Simulation summary

Q: What does HSE06@PBE give for the (110) facet of sodium tetrasulfide (NaS2) (I-42d) (t_film = 3.4 Å)?
A: The CBM depth below vacuum is 2.51 eV.

Task: estimate the HSE06@PBE result for the (010) surface of GaAl2P3 (Imm2) (5.8 Å film).
Answer: CBM depth below vacuum 4.79 eV

Task: estimate the PBE result for a ferroelectric LN(11-20) slab (t_film = 7.7 Å).
Answer: CBM depth below vacuum 4.36 eV
Experiment gives LiNbO3 (R3c) an electron affinity of 1.5 eV.

Q: What does PBEsol give for a beta-digallium triselenide(010) slab (Cc) (t_film = 17.5 Å)?
A: The CBM depth below vacuum is 4.11 eV.

Q: What does LDA give for an ordered Hg0.5Zn0.5Te(11-20) slab (R3m) (t_film = 6.7 Å)?
A: The CBM depth below vacuum is 3.95 eV.

Q: What does r2SCAN give for the (001) surface of diamond cubic Si (Fd-3m) (9.5 Å film, hydrogen-capped)?
A: The CBM depth below vacuum is 3.74 eV.

Task: estimate the revTPSS result for a sheet of 1T-tin(IV) sulfide (2 monolayers).
Answer: CBM depth below vacuum 5.19 eV
As measured, SnS2 (P-3m1) has an electron affinity of 4.24 eV.

Task: estimate the r2SCAN result for the (11-20) surface of wurtzite InSb (P63mc) (7.0 Å film).
Answer: CBM depth below vacuum 4.20 eV
As measured, InSb (F-43m) has an electron affinity of 4.59 eV.